When MoHfS$_4$ (Pm, #6) is calculated with LAK, the density of electronic states g(E) within roughly 0.2 eV on either side of the Fermi level is 0.517 states/eV per atom.
When BaPdAgGa (R3m) is calculated with PBEsol, the enthalpy of formation is -0.46 eV/atom.
We ran PBEsol+D3(BJ) on PbSrF$_6$ (R-3, #148) and found that its computed min. direct gap is 3.064 eV.
When Sn$_2$O$_3$ (C2/m, #12) ((001) in-plane biaxial strain of -2%) is calculated with LDA, the computed min. direct gap is 1.259 eV.
We ran vdW-DF2 on SnSc4Se7 (P-3m1) and found that its harmonic mean of the directional hole effective masses is 0.736 mₑ.
We ran r²SCAN+D3(BJ) on Ra$_2$NaO$_6$Br (Fm-3m, #225) (using the NaRa$_2$O$_6$I cell parameters) (remark: doubtful) and found that its static relative permittivity is 13.2.
We ran r2SCAN on CsBrF$_2$ (Pnnm, #58) (at 8 gigapascals) and found that its maximum distance from F to its first-shell neighbors is 1.960 Å and its ΔV/V$_0$ is -28.90 %.
When Mg$_2$Ca$_2$Se$_3$S (Amm2, #38) is calculated with r2SCAN (remark: doubtful: the cell and its end members may not have kept one structure), the CaMgS$_2$–CaMgSe$_2$ mixing energy (Cmcm endmembers as reference) is 5.407 meV atom⁻¹.
When orthorhombic SiS$_2$ ([100] axis strained uniaxially by -1%) is calculated with r²SCAN+D3(BJ), the frequency of the lowest Γ-point optical mode (negative values denote imaginary frequencies) is 84.80 cm⁻¹.
When Au$_2$AlCaBa (I-4m2, #119) is calculated with HSE06 (remark: doubtful: it includes the strain energy of another functional's geometry), the enthalpy of formation is -0.55 eV/atom.
We ran PBEsol on Ga2PBi (P3m1) (remark: without LO-TO splitting) and found that its ω$_{max}$(Γ) is 328 cm⁻¹.
When PtHf$_3$S$_3$Se$_5$ (P3m1, #156) is calculated with HSE06, the computed min. direct gap is 1.681 eV.
We ran r2SCAN on SiN2 (Pa-3) (+0.5% uniaxial strain along [110]) and found that its frequency of the lowest Γ-point optical mode (negative values denote imaginary frequencies) is 416.4 cm⁻¹, its average high-frequency dielectric constant is 5.215 and its n$_∞$ (orientational average) is 2.284.
We ran LDA on Pb$_2$P$_2$Te$_5$ (P-3m1, #164) and found that its frequency of the lowest Γ-point optical mode (negative values denote imaginary frequencies) is 34.81 cm⁻¹.
When Fe$_2$Ca$_2$OS$_2$F$_2$ (I4/mmm, #139) is calculated with PBEsol, the compression modulus is 58 GPa.
We ran HSE06 on YCo2SiP (I4mm) and found that its average volume per atom is 14.1 Å3/atom.
We ran r2SCAN on CGeSi6 (Amm2) and found that its density of electronic states g(E) within roughly 0.2 eV on either side of the Fermi level is 0.066 states/eV per atom.
When TiZrBe$_4$ (Immm, #71) is calculated with PBEsol, the compression modulus is 124 GPa.
We ran PBEsol on SrCuAgTe2 (I-4m2) and found that its computed electronic band gap is 0.32 eV.
When Au$_3$Ba$_2$Si (Pmm2, #25) is calculated with PBEsol (remark: without LO-TO splitting), the ω$_{max}$(Γ) is 320 cm⁻¹.
When 4H-Ag ((0001) in-plane biaxial strain of +2%) is calculated with PBEsol, the frequency of the lowest Γ-point optical mode (negative values denote imaginary frequencies) is 56.64 cm⁻¹.
When Ga$_2$ZnRu (P4/mmm, #123) is calculated with PBEsol, the enthalpy of formation is -0.09 eV/atom.
When BiCa$_2$Sb$_2$ (Immm, #71) (under biaxial strain of +2.4% in the (100) plane, other dimensions fixed) is calculated with rev-vdW-DF2 (remark: without LO-TO splitting), the ω$_{max}$(Γ) is 162 cm⁻¹.
We ran HSEsol on In$_2$Mg$_2$Se$_5$ (P-3m1, #164) and found that its computed electronic band gap is 1.39 eV.
When FeAuNi (I4mm) is calculated with HSE06 (remark: without LO-TO splitting), the ω$_{max}$(Γ) is 234 cm⁻¹.
We ran r²SCAN+D3(BJ) on KClF$_6$ (R-3, #148) and found that its harmonic mean of the directional hole effective masses is 4.043 mₑ.
In experiments on TeO2 (P41212), the volume is 14.70 Å³/atom (diffraction). When TeO$_2$ (C2/c, #15) is calculated with HSE06+D3(BJ), the average volume per atom is 15.1 Å3/atom.
We ran SevenNet-l3i5 (machine-learned potential) on BaPbZnO2Br2 (Cm) (remark: without LO-TO splitting) and found that its ω$_{max}$(Γ) is 613 cm⁻¹.
In the lab, FeSi2 (Fm-3m) shows a = 5.43 Å (γ, cubic CaF2 type, metastable phase). In the lab, FeSi2 (Cmce) shows a density of 4.74 g/cm³. We ran r2SCAN on FeSi2 (Fm-3m) and found that its lattice constant a is 5.343 Å, its ρ is 4.877 g/cc, its mean distance to the closest neighbouring atom is 2.314 Å, its shortest center-to-vertex distance in the Fe coordination polyhedron is 2.314 Å and its maximum distance from Fe to its first-shell neighbors is 2.314 Å.
When Au$_4$BC (P4/mmm, #123) is calculated with PET-OMat-S (machine-learned potential), the enthalpy of formation is 1.10 eV/atom.
We ran r²SCAN-L on Al$_2$LaSi$_2$ (P-3m1, #164) and found that its average volume per atom is 21.5 Å3/atom.
We ran HSE06 on MoNb$_2$TaP$_4$ (P3m1, #156) and found that its computed electronic band gap is 0.00 eV.